DFT results

When barium nickel vanadate (space group R-3) is calculated with r²SCAN+U, the mean atomic volume is 12.7 Å^3/atom. Experimentally, it has a volume of 12.58 Å³/atom (diffraction).
When a gallium–hydrogen defect pair (Ga(Ge)–H(i)) in diamond-cubic germanium (space group Fd-3m) is calculated with HSE, the μ_spin(q = 0) is 0 μ_B.
We ran HSE on a nitrogen vacancy (V(N)) in alpha-phosphorus(V) nitride (space group C2/c) (8f (0.13, 0.36, 0.19)) (remark: further charges may be stable) and found that its transition level ε(+/0) measured from the VBM is 1.74 eV, its transition level ε(+/0) measured down from the CBM is 3.32 eV, its transition level ε(0/-) measured from the VBM is 2.40 eV, its transition level ε(0/-) measured down from the CBM is 2.65 eV, its transition level ε(-/2-) measured from the VBM is 4.37 eV and its transition level ε(-/2-) measured down from the CBM is 0.69 eV.
When the (100) surface of CrTe3 (space group P21/c) (ending in Te over 2 Te, from the bulk band edges) is calculated with HSE, the VBM depth below vacuum is 5.39 eV.
We ran DD-RSH-CAM on an aluminum antisite on the tin site (Al(Sn)) in Ca2Al2Sn2O9 (space group Pbcn) and found that its transition level ε(2+/+) measured from the VBM is 1.60 eV, its transition level ε(2+/+) measured down from the CBM is 5.05 eV, its transition level ε(+/0) measured from the VBM is 2.68 eV, its transition level ε(+/0) measured down from the CBM is 3.98 eV, its transition level ε(0/-) measured from the VBM is 2.69 eV and its transition level ε(0/-) measured down from the CBM is 3.96 eV.
When a hydrogen vacancy (V(H)) in CaBr2·6H2O (space group P321) (Wyckoff position 6g (0.1, 0.42, 0.1)) is calculated with HSE (remark: further charges may be stable), the transition level ε(+/-) measured from the VBM is 1.18 eV and the transition level ε(+/-) measured down from the CBM is 4.19 eV.
We ran r²SCAN+rVV10 with HSE06 band edges on erbium at the lanthanum position (Er(La)) in BaLaAuTeSe2 (space group Cmcm) (optimal growth conditions for forming the defect) and found that its defect formation enthalpy with the Fermi energy at midgap is 0.33 eV.
When the (100) surface of C15 HfZn2 (space group Fd-3m) (ending in half a plane of Hf over 2 Zn) is calculated with r²SCAN, the work function φ is 3.79 eV.
We ran r²SCAN on a vacancy of W next to a vacancy of W in 2H-WSe2 (space group P63/mmc) and found that its pair binding energy ((V(W)–V(W))^0 formed from V(W)^0 + V(W)^0, positive if bound) is 2.25 eV and its pair binding energy ((V(W)–V(W))^2- formed from V(W)^- + V(W)^-, positive if bound) is 1.76 eV.
We ran HSE on F on Se's site in Dy3CuGeSe7 (space group P63) (site 6c at 0.11 0.26 0.45) (remark: 4f levels left out) and found that its transition level ε(+/-) measured from the VBM is 1.72 eV and its transition level ε(+/-) measured down from the CBM is 0.31 eV.
When the Ni5O8 (110) surface (space group C2/m) (O termination above O, from the bulk band edges) is calculated with HSE, the conduction band minimum below the vacuum level is 4.83 eV.
We ran HSE on the Mg6Ge2Si (013) surface (space group Immm) (3 Mg termination above Ge2Si, from the bulk band edges) and found that its VBM depth below vacuum is 3.33 eV.